* HgCdSnSe2S2 (space group C2): HSE06@PBE calculated smallest direct gap 1.638 eV
* B3 Ca3 Li1 Mg1 N6 (space group R$\bar{3}$m), (0001) biaxial strain, ε = +1.2%: DFT-PBEsol static permittivity 17.3
* Fe3 Si1 (space group Pm$\bar{3}$n): PET-OMat-S (machine-learned potential) volume 11.4 Å³/atom; vs experiment: Fe3 Si1 (Fm-3m): volume 11.34 Å³/atom (diffraction)
* Cl6 Cs2 Pb1 Sn1 (space group P4/mmm): PET-OMat-S (machine-learned potential) (remark: without LO-TO splitting) top optical phonon 226 cm-1
* alpha-LiAlO$_{2}$, (0001) biaxial strain, ε = +2%: DFT-PBEsol calculated band gap 5.53 eV
* ordered Sn$_{0.0625}$Si$_{0.4375}$Ge$_{0.5}$ (space group P$\bar{4}$m2), shear strain of +4.5% between the [001] and [100] directions: PW91 (remark: doubtful: the gap is so narrow that the bands may be crossed or inverted) calculated band gap 0.05 eV
* K1 O6 Sc1 Sn2 (space group Pmm2): DFT-PBEsol (remark: doubtful) hole mass (harmonic mean over directions) 2.838 m_e
* S2 Zr1, two-dimensional (2D) nanosheet: PET-OMat-S (machine-learned potential) lowest optical phonon at the zone centre (negative if imaginary) 128.7 cm⁻¹
* Ga4 In3 Sb7 (space group R3m): DFT-PBE (remark: doubtful: it includes the strain energy of another functional's geometry) energy of formation -0.11 eV/atom
* Al3 Au1 (space group Fm$\bar{3}$m): PET-OMAD-S (machine-learned potential) volume 16.7 Å³/atom
* Hf1 Mo1 Se6 Zr1, two-dimensional (2D) nanosheet: DFT (LDA) net moment 0.16 μB/atom
* C2 F1 Sc3 (space group P$\bar{3}$m1): DFT-r2SCAN energy of formation -1.56 eV/atom